First-principles data

Compound & Symmetry & Case & Theory & Result & observed \\
\hline
cubic ZnCu3S4 & P-43m, no. 215 & - & PBEsol & cell volume per atom 17.5 Å³ per atom & - \\
Mg5Zn & Amm2 & +3% biaxial strain in the (100) plane & HSE06 & density of states within about 0.2 eV of the Fermi energy 0.327 states/eV per atom; E_strain 9.758 meV atom⁻¹; average of the two in-plane principal stresses (tension taken as positive) 2.270 GPa & - \\
chalcopyrite BeGeN2 & - & - & PBEsol & E_f -0.77 eV per atom & - \\
rhombohedral double perovskite Ba2BiTaO6 & - & at 2 GPa & evGW0@PBEsol & calculated energy band gap 3.64 eV & Ba2BiTaO6 (R-3): band gap = 3.2 eV (film, 40 nm, optical absorption) \\
trigonal Hf3TaS5Te3 & P3m1, no. 156 & - & optB88-vdW & cell volume per atom 24.8 Å³ per atom & - \\
trigonal ordered Cs0.5Na0.5CdSb & P-3m1, no. 164 & +1.5% uniaxial strain along [1-100] & PET-MAD-S 1.6 (machine-learned potential) & cell volume per atom 32.8 Å³ per atom & - \\
rhombohedral FeBi2PbO6 & R3, no. 146 & R3 order with 29% unlike pairs & r2SCAN & magnetization M 0.42 μB per atom & - \\
LiAg2 & Fd-3m & - & HSE06 & cell volume per atom 19.8 Å³ per atom & - \\